DFT results

GGA-PBEsol gives the Cd4HgTe5 (11-20) surface (R3m, No. 160) (6.9 Å thick film) an electron affinity (EA) of 3.87 eV.
MACE-MPA-0 (machine-learned potential) gives Ni3Al5 (P4/mmm) a polycrystalline shear modulus in the Voigt-Reuss-Hill approximation of 44.44 GPa, an isotropic Young's modulus in the Voigt–Reuss–Hill (VRH) scheme of 119.5 GPa, an elastic tensor component C11 of 217.1 GPa, an elastic tensor component C12 of 73.94 GPa, an elastic tensor component C13 of 113.2 GPa and an elastic tensor component C33 of 134.5 GPa.
r²SCAN+rVV10 predicts that a neutral O_{i} center in Sn2GeSeTe2 (P3m1, No. 156) (24-atom supercell, elemental reference states) (remark: doubtful: it includes the strain energy of another functional's geometry) has a defect formation enthalpy ΔHf of -0.95 eV.
PBE+D3(BJ) gives a Zr_{Ti} center in beta-TiCl3 (25% Zr substitution) (remark: doubtful) a density of states within about 0.4 eV of the Fermi energy of 0.450 states/eV per atom.
GGA-PBE gives a S_{N} center (next to 4 Ga) in Ga2AlN3 (P3m1, No. 156) (in-plane biaxial strain of +4.5%, (0001) orientation (pseudocubic {111}), 1-in-12 substitution) (remark: doubtful: it includes the strain energy of another functional's geometry) a substitutional energy of 1.59 eV.
PET-OMat-S (machine-learned potential) gives the TaRe (100) surface (Cmmm, No. 65) (6.3 Å thick film) a surface energy of 3.28 J/m2.
GGA-PBE predicts that the (11-20) surface of Al2PAs (P3m1) (11.8 Å film) has an electron affinity (EA) of 4.00 eV.
r²SCAN predicts that NiRu3Al4 (Im-3m, No. 229) has a bulk modulus of 211 GPa.
HSE06@PBE predicts that a nanosheet of MoSSe (P-3m1, No. 164) (3L) has a calculated E_gap of 1.24 eV. Measurements on MoSSe (P3m1) find a band gap of 1.96 eV (film, 1 layer, 13 K, scanning tunnelling spectroscopy).
PET-OMat-S (machine-learned potential) predicts that HfTiN2 (P2/m, No. 10) has a polycrystalline shear modulus in the Voigt-Reuss-Hill approximation of 142.5 GPa, an isotropic Young's modulus in the Voigt–Reuss–Hill (VRH) scheme of 359.9 GPa, a Hill-averaged Poisson ratio of 0.263, a longitudinal sound velocity vl (polycrystalline) of 6.715 km s⁻¹, a vt (polycrystal) of 3.808 km s⁻¹ and a Debye temperature ΘD from the average sound velocity of 571.2 K.
r²SCAN+rVV10 gives a neutral Hf vacancy in CrTiHfN3 (Imm2) (30-atom cell, from the pure elements) (remark: doubtful: it includes the strain energy of another functional's geometry) a defect formation enthalpy ΔHf of 2.93 eV.
PET-MAD-S 1.6 (machine-learned potential) predicts that β-Nb2C has an atomic volume of 14.1 Å³ per atom.